First-principles data

* MgLaGa2Al (I-4m2), neutral Mg vacancy (V_Mg), supercell size: 25 atoms: PBEsol DOS within ~0.4 eV of EF 0.410 states/eV per atom
* ZrRhAs (Pnma), Cu incorporated on the Rh sublattice (Cu_Rh), 25% Cu doping: LAK DOS within ~0.4 eV of EF 0.421 states/eV per atom
* LaAu9Zn3 (P-1), neutral Au vacancy (V_Au) (12-fold site), supercell size: 26 atoms: HSE06 DOS within ~0.4 eV of EF 0.291 states/eV per atom
* A15 Ta: r2SCAN DOS within ~0.4 eV of EF 0.939 states/eV per atom
* PtTiNb2S8 (P3m1), neutral interstitial O (O_i), supercell size: 36 atoms: PBEsol DOS within ~0.4 eV of EF 0.355 states/eV per atom
* AgSn2Sb3 (Cc), neutral Ag on the Sn site (Ag_Sn) (site 2 of 2), supercell size: 36 atoms: PBEsol DOS within ~0.4 eV of EF 0.281 states/eV per atom
* Ag3AsO4 (P-43n), Al incorporated on the Ag sublattice (Al_Ag), 8.33% Al doping: MVS DOS within ~0.4 eV of EF 0.051 states/eV per atom
* MgTaRh2 (P4/mmm): r2SCAN DOS within ~0.4 eV of EF 0.738 states/eV per atom
* MgCuPI (Pmm2), neutral Cu on the P site (Cu_P), supercell size: 32 atoms: LDA DOS within ~0.4 eV of EF 0.369 states/eV per atom
* Nb5Ru6Pt (Immm): HISS DOS within ~0.4 eV of EF 0.389 states/eV per atom
* Sc2AuAg3 (P4mm), Ga incorporated on the Au sublattice (Ga_Au), 1 in every 4 substituted: r2SCAN DOS within ~0.4 eV of EF 0.310 states/eV per atom
* CaZn4Al2 (I4/mmm), Tl substituting for Al, 1 in 8: LDA DOS within ~0.4 eV of EF 0.378 states/eV per atom
* Mg3VRh4 (R-3m), Fe incorporated on the Rh sublattice (Fe_Rh) (next to 7 Mg, 6 Rh and 1 V), 1 in every 16 substituted: r2SCAN DOS within ~0.4 eV of EF 0.466 states/eV per atom
* Hf12ZrAl3 (P4/mmm), neutral Hf vacancy (site 1 of 5), 32-atom cell: r²SCAN+D3(BJ)-ATM+SOC DOS within ~0.4 eV of EF 0.964 states/eV per atom
* CsNaHgF6 (P312), neutral F vacancy (V_F), supercell size: 27 atoms: r2SCAN DOS within ~0.4 eV of EF 0.537 states/eV per atom
* PdNi2Si4 (R-3m), Al incorporated on the Si sublattice (Al_Si) (9-fold site), 1 in every 16 substituted: r²SCAN+SOC DOS within ~0.4 eV of EF 0.266 states/eV per atom
* MgScGa (P31m), Si incorporated on the Ga sublattice (Si_Ga) (next to 6 Mg and 3 Sc), 1 in every 9 substituted: LDA DOS within ~0.4 eV of EF 0.545 states/eV per atom
* W2Mo4C5Si (P3m1), V substituting for W (6-fold site), 16.7% V: r²SCAN+SOC DOS within ~0.4 eV of EF 0.347 states/eV per atom
* Y3TiGa12 (P4/mmm), neutral Ti on the Y site (Ti_Y) (site 1 of 2), supercell size: 32 atoms: LDA DOS within ~0.4 eV of EF 0.431 states/eV per atom
* ZrPd6Si4 (P-6m2), Pt incorporated on the Pd sublattice (Pt_Pd) (11-fold site), 1 in every 36 substituted: rev-vdW-DF2 DOS within ~0.4 eV of EF 0.399 states/eV per atom
* SrCuGa2Al (I-4m2), Ni incorporated on the Cu sublattice (Ni_Cu), 1 in every 5 substituted: HSEsol DOS within ~0.4 eV of EF 0.339 states/eV per atom
* TaSiTe (P4/nmm), Se incorporated on the Te sublattice (Se_Te), 1 in every 8 substituted: rVV10 DOS within ~0.4 eV of EF 0.440 states/eV per atom
* TaN (P-62m), Li substituting for Ta (6-fold site), 1 in 18: HSE06 DOS within ~0.4 eV of EF 0.135 states/eV per atom
* RhCo2Ni9 (P4/mmm): PBEsol DOS within ~0.4 eV of EF 1.434 states/eV per atom, spin polarisation near the Fermi level -59.64 %, maximum site-projected spin moment 1.786 Bohr magnetons
* Sc4MnCu3 (Pmmm): PBEsol DOS within ~0.4 eV of EF 0.993 states/eV per atom, spin polarisation near the Fermi level -27.44 %, maximum site-projected spin moment 1.516 Bohr magnetons
* YPd5Al2 (Fmmm), Sn incorporated on the Al sublattice (Sn_Al), 1 in every 8 substituted: PBEsol DOS within ~0.4 eV of EF 0.262 states/eV per atom
* GaAlSb2 (C222), Te incorporated on the Sb sublattice (Te_Sb), 16.7% Te doping: r2SCAN DOS within ~0.4 eV of EF 0.339 states/eV per atom
* inverse trirutile WV2O6: r²SCAN-L DOS within ~0.4 eV of EF 0.444 states/eV per atom, spin polarisation near the Fermi level 97.36 %, maximum site-projected spin moment 1.746 Bohr magnetons; vs experiment: ordered moment = 0.9 μB (for V, neutron powder diffraction)
* Ni3ZnSi2 (P6/mmm), Pd incorporated on the Ni sublattice (Pd_Ni), 1 in every 18 substituted: PBEsol DOS within ~0.4 eV of EF 0.417 states/eV per atom
* fcc Co: r²SCAN+SOC DOS within ~0.4 eV of EF 0.749 states/eV per atom, maximum site-projected spin moment 1.891 Bohr magnetons, max. abs. orbital moment on a single atom 0.071 Bohr magnetons; vs experiment: Co (cubic close-packed (fcc), nanocrystalline, Fm-3m): ordered moment = 1.8 μB (film, 21.6 nm, for Co, 300 K, SQUID magnetometry)
* Y4Ir2Pd (R-3m): vdW-DF-cx DOS within ~0.4 eV of EF 0.528 states/eV per atom
* Mn3Ir3Co3Pb2Si (Imm2): HSE12s DOS within ~0.4 eV of EF 0.351 states/eV per atom, spin polarisation near the Fermi level -5.19 %, maximum site-projected spin moment 4.342 Bohr magnetons, energy relative to the composition-weighted average of MnIrCoPb and MnIrCoSi in their F-43m forms 8.621 meV per atom